Simulation summary

Formula, Symmetry, System, Method, Remark, Result, expt.
cubic ZnS, -, +1.6% biaxial strain in the (110) plane, HSE06, -, volume per atom 20.3 Å^3/atom, unstrained ZnS (F-43m): volume = 19.78 Å³/atom (diffraction)
GaZnHfMg, Pmmm, +2.25% biaxial strain in the (010) plane, r2SCAN+SOC, -, volume per atom 17.8 Å^3/atom, -
Ag, Fm-3m, +1.6% uniaxial strain along [111], PBEsol, -, resistivity ρ at 300 K 1.7 μΩ-cm, "unstrained Ag (fcc, Fm-3m): resistivity = 1.6 μΩ cm (293 K)"
Hf3CO2, Immm, -2% biaxial strain in the (001) plane, r²SCAN, -, volume per atom 11.9 Å^3/atom, -
AlGa3BP5, R3m, -, HSE06, -, calculated band gap 1.61 eV, -
Cu3ZrS4, P-43m, -, PBEsol, -, bulk modulus B 37 GPa, -
ZnCu2Mg3, Cmmm, -, PBEsol, -, "electronic density of states near the Fermi level (within about 0.2 eV) 0.288 states/eV per atom; Hill shear modulus 33.42 GPa; VRH-averaged elastic modulus E 86.47 GPa; unscreened plasma energy averaged over polarisation directions 7.984 eV; product of resistivity and electron mean free path, averaged over directions 9.263 10⁻¹⁶ Ω m²; νH 0.294", -
Pt5CdP, P4/mmm, on the lattice of MgPt5P, PET-OMat-S (machine-learned potential), without LO-TO splitting, highest phonon wavenumber at q = 0 (without LO–TO splitting) 329 cm⁻¹, -
GaZr2Mg, P4/mmm, -, HSE06, -, electronic density of states near the Fermi level (within about 0.2 eV) 0.676 states/eV per atom; Hill shear modulus 43.53 GPa; VRH-averaged elastic modulus E 112.6 GPa; C11 142.7 GPa; C12 61.36 GPa; C13 72.18 GPa, -
Zn3GeN, Pm-3m, -, HSE06, without LO-TO splitting, highest phonon wavenumber at q = 0 (without LO–TO splitting) 404 cm⁻¹, -
Al3Zn2Y, P6/mmm, -, r²SCAN, -, ρ0λ along c 9.999 10⁻¹⁶ Ω m², -
Al3VZr2, R-3m, -1.2% uniaxial strain along [0001], HSE06, doubtful, volume per atom 17.7 Å^3/atom, -
GaIn2AlTe2SeS, Cm, -, HSE06+D3(BJ), -, calculated band gap 1.40 eV, -
Al3Pt2Ru, P4/mmm, -, PBEsol+DMFT, -, largest persistent d-electron local moment in the paramagnet 0.047 μB; largest equal-time local magnetic moment of any d shell 1.352 μB; quasiparticle mass enhancement 1.027, -
LiCsGeF6, P312, -1.5% biaxial strain in the (0001) plane, PBEsol, -, frequency of the lowest Γ-point optical mode (negative values denote imaginary frequencies) 50.84 cm⁻¹, -
infinite-layer NiLaO2, -, -1.6% biaxial strain in the (001) plane, LDA+U, doubtful, volume per atom 12.3 Å^3/atom, -
RuPdF6, R-3, "+1% biaxial strain in the (0001) plane, other dimensions held", HSE06, -, maximum spin magnetic moment on a single atom 1.722 μB, -
HfS3, P21/m, -1.5% uniaxial strain along [010], rev-vdW-DF2, -, strain energy 2.274 meV/atom; uniaxial normal stress (compression negative) -2.318 GPa, -
CaInSiH, P3m1, -, PBEsol, doubtful, ε∞ (isotropic average) 16.61; static refractive index n(0) averaged over directions 4.076, -
AlBN2, R3m, at 10 GPa, vdW-DF-C09, -, calculated direct band gap 3.781 eV, -
Al2B2AsBi3, C2, -, r²SCAN, -, volume per atom 23.8 Å^3/atom, -
Ga4Cu2YCa, Amm2, -, PBEsol, -, resistivity ρ at 300 K 23.7 μΩ-cm, -
Cd2Pb4Se3Te3, Cm, -, SOGGA, -, formation energy from the elements -0.37 eV per atom, -
Nb2Pt, I4/mcm, -, PET-MAD-S 1.6 (machine-learned potential), -, formation energy from the elements -0.48 eV per atom, -